Simulation summary

Crystal & Symmetry & Case & Theory & Smallest direct quasiparticle gap from G0W0 on top of HSE06 [eV] & Excess of the smallest direct quasiparticle bandgap over the fundamental one in one-shot GW from HSE06 [eV] & measured \\
\hline
Li2SrAs2 & I4/mmm & start: HSE06 & G0W0@HSE06 & 1.37 & 0.71 & - \\
tetragonal CsCaBi & P4/nmm, no. 129 & start: HSE06 & G0W0@HSE06 & 2.28 & 0.13 & - \\
triclinic RbBiClF6 & P-1, no. 2 & - & G0W0@HSE06 & 5.26 & 0.34 & - \\
rhombohedral K3Au3Bi2 & R-3m, no. 166 & start: HSE06 & G0W0@HSE06 & 1.45 & 0.03 & - \\
rhombohedral YSiTe3 & R-3, no. 148 & start: HSE06 & G0W0@HSE06 & 2.32 & 0.21 & - \\
orthorhombic K2PH2 & Imm2, no. 44 & start: HSE06 & G0W0@HSE06 & 3.00 & 0.00 & - \\
triclinic Ba3Pt3F16 & P-1, no. 2 & - & G0W0@HSE06 & 5.71 & 0.00 & - \\
rhombohedral K3Ag3Bi2 & R-3m, no. 166 & start: HSE06 & G0W0@HSE06 & 1.71 & 0.00 & - \\
triclinic LaWO4Br & P-1, no. 2 & start: HSE06 & G0W0@HSE06 & 5.93 & 0.54 & - \\
triclinic Ba5H2Se3F10 & P1, no. 1 & - & G0W0@HSE06 & 3.57 & 0.11 & - \\
rhombohedral LaFeH7 & R3m, no. 160 & start: HSE06 & G0W0@HSE06 & 3.64 & 0.31 & - \\
pyrochlore AgSbO3 & - & - & G0W0@HSE06 & 3.08 & 0.03 & optical gap 2.3 eV (at room temperature, by spectroscopic ellipsometry, on a polished pressed pellet) \\
tetragonal CsKZnTe2 & I4mm, no. 107 & start: HSE06 & G0W0@HSE06 & 3.82 & 0.11 & - \\
CaO & - & start: HSE06 & G0W0@HSE06 & 7.34 & 0.46 & smallest direct gap 6.88 eV (NaCl structure, 2 K, at X) \\
cubic Cs3Bi & Fm-3m, no. 225 & start: HSE06 & G0W0@HSE06 & 1.83 & 0.41 & - \\
tetragonal Si & P41212, no. 92 & start: HSE06 & G0W0@HSE06 & 2.44 & 0.44 & Si (diamond, Fd-3m): smallest direct gap 3.4 eV (approximate) \\